{"formula": "Zr2NbIr", "sg": "Ama2", "xc": "AM05", "DOS near EF (about ±0.2 eV) [states/eV per atom]": 0.973}
{"formula": "wurtzite CdS", "sg": "P63mc", "case": "+2% uniaxial strain along [0001], other dimensions held", "xc": "r²SCAN+D3(BJ)-ATM", "remark": "without LO-TO splitting", "highest optical phonon frequency at Γ [cm^-1]": 291, "measured": "CdS (F-43m): highest zone-centre phonon = 246 cm⁻¹ (film, 4.1 nm, 100 K, in situ resonant Raman)"}
{"formula": "tetragonal AgGaSiSe4", "sg": "I-4", "xc": "DFT (PBEsol)", "remark": "without LO-TO splitting", "highest optical phonon frequency at Γ [cm^-1]": 409}
{"formula": "Ba2CeRuO6", "sg": "Fm-3m", "xc": "hybrid DFT (HSE06)", "DOS near EF (about ±0.2 eV) [states/eV per atom]": 0.260, "spin polarization around the Fermi energy [%]": -100}
{"formula": "rhombohedral Au3In2Sn", "sg": "R32", "xc": "DFT (r2SCAN)", "volume per atom [Å3/atom]": 22.5}
{"formula": "tetragonal MgZn2S3", "sg": "I-4m2", "case": "+1.5% shear deformation between [001] and [110]", "xc": "DFT-LDA", "calculated Eg [eV]": 2.19}
{"formula": "orthorhombic Mg2CuAl", "sg": "Amm2", "xc": "DFT (PBEsol)", "volume per atom [Å3/atom]": 17.4}
{"formula": "hexagonal Hf6PtAl2", "sg": "P-62m", "case": "under 8 GPa", "xc": "DFT (r2SCAN)", "volume per atom [Å3/atom]": 19.0}